Q: What does r2SCAN-L give for monoclinic Ni3Sn4 in C2/m (under an applied pressure of 15 GPa)?
A: The calculated band gap is 0.00 eV.
Experimentally, Ni3Sn4 (C2/m) at ambient pressure has a band gap of 0 eV (metallic, no gap).

Task: estimate the DFT-HSE06 result for monoclinic ordered GeI0.75Br1.25 in Cm.
Answer: calculated band gap 2.73 eV

Task: estimate the r2SCAN0 result for trigonal Cd4Pb2Se5Te in P3m1 (under an applied pressure of 0.5 GPa).
Answer: calculated band gap 1.80 eV

Task: estimate the DFT-HSE06 result for hexagonal close-packed iridium (+3.6% biaxial strain parallel to (11-20)).
Answer: calculated band gap 0.00 eV
In the lab, unstrained Ir (fcc, Fm-3m) shows a band gap of 0 eV (a metal, no gap).

Q: What does mBJ give for monoclinic HSbS2 in C2/m?
A: The calculated band gap is 1.80 eV.

Q: What does WC give for GaB2P2Sb in P3m1?
A: The calculated band gap is 0.21 eV.

Q: What does GW (G0W0 from LDA) give for cubic Zr3GeO8 in P-43m (keeping the Zr3SnO8 lattice)?
A: The calculated band gap is 5.52 eV.

Task: estimate the DFT-HSE06 result for orthorhombic Co2N (dicobalt nitride) in Pnnm (+2.4% biaxial strain parallel to (001)).
Answer: calculated band gap 0.00 eV

Q: What does DFT-HSE06 give for trigonal HfNbZnC in P-3m1?
A: The calculated band gap is 0.00 eV.

Task: estimate the r2SCAN+D4 result for B4 zinc monoxide (-2.25% biaxial strain parallel to (10-10)).
Answer: calculated band gap 1.25 eV
Experimentally, unstrained ZnO (hexagonal, P63mc) has a band gap of 3.3 eV.

Q: What does HSE03 give for CrB-type tantalum monoboride?
A: The calculated band gap is 0.00 eV.
When it is measured, the band gap is 0 eV (a metal, no gap).

Q: What does r2SCAN+D3(BJ) give for rhombohedral BiSbAs2 in R3m (+1% axial strain along [1-100] at fixed cross-section)?
A: The calculated band gap is 0.00 eV.

Q: What does DFT-PBEsol give for tetragonal Hf3ZrGe4Sb4 in I4mm (under an applied pressure of 3 GPa)?
A: The calculated band gap is 0.00 eV.

Q: What does HSE12s give for SrY2O4 in Pnma?
A: The calculated band gap is 5.61 eV.
Experimentally, it has a band gap of 6.1 eV (vacuum-ultraviolet reflectance).

Task: estimate the DFT-HSE06 result for cubic HfNb2O7 in Pa-3.
Answer: calculated band gap 5.29 eV

Task: estimate the DFT-HSE06 result for trigonal BaAl2H2 in P-3m1.
Answer: calculated band gap 0.00 eV

Task: estimate the DFT-HSE06 result for rhombohedral RhCo2Al4 in R-3m.
Answer: calculated band gap 0.00 eV

Task: estimate the BLYP result for trigonal AgTlGeH6 in P312.
Answer: calculated band gap 0.00 eV

Task: estimate the DFT-HSE06 result for zinc-blende ZnTe (+1.5% uniaxial deformation along [111]).
Answer: calculated band gap 2.16 eV
In experiments on unstrained ZnTe (F-43m), the band gap is 2.26 eV.

Q: What does DFT-HSE06 give for BaPtZn2Si in I4mm?
A: The calculated band gap is 0.00 eV.

Q: What does HISS give for monoclinic In5PAs2Sb2 in C2/m (+4.5% shear deformation between [001] and [010])?
A: The calculated band gap is 0.00 eV.

Task: estimate the DFT-HSE06 result for tetragonal ordered Hf0.5Ti0.5N in I41/amd (keeping the HfZrN2 lattice).
Answer: calculated band gap 0.00 eV

Task: estimate the HSEsol result for YGeBi in Cmcm.
Answer: calculated band gap 0.00 eV

Task: estimate the GLLB-SC result for rhombohedral TiSiC2 in R3m (under an applied pressure of 4.5 GPa).
Answer: calculated band gap 2.34 eV

Q: What does DFT-PBEsol give for hexagonal CaScGa in P63/mmc?
A: The calculated band gap is 0.00 eV.

Q: What does DFT-HSE06 give for cubic cadmium(II) selenide in F-43m (+3% biaxial strain parallel to (111))?
A: The calculated band gap is 1.28 eV.
Experiment gives unstrained CdSe (zincblende, F-43m) a band gap of 1.67 eV.

Task: estimate the optB88-vdW result for dehydroxylated pyrophyllite (Al2Si4O11).
Answer: calculated band gap 4.48 eV

Q: What does DFT-PBEsol give for LiRuF6 in R-3?
A: The calculated band gap is 1.06 eV.

Q: What does DFT-HSE06 give for tetragonal Cs5CuO2Te in P4/mmm (under an applied pressure of 0.5 GPa)?
A: The calculated band gap is 1.94 eV.

Q: What does B1WC give for trigonal CdTiSeO6 in P312?
A: The calculated band gap is 3.01 eV.

Task: estimate the DFT-r2SCAN result for tetragonal MgZn4Se2Te3 in I-4m2 (keeping the MgCd4Se2Te3 lattice).
Answer: calculated band gap 1.12 eV

Task: estimate the DFT-HSE06 result for ScGa2Al2N5 in R3m.
Answer: calculated band gap 3.79 eV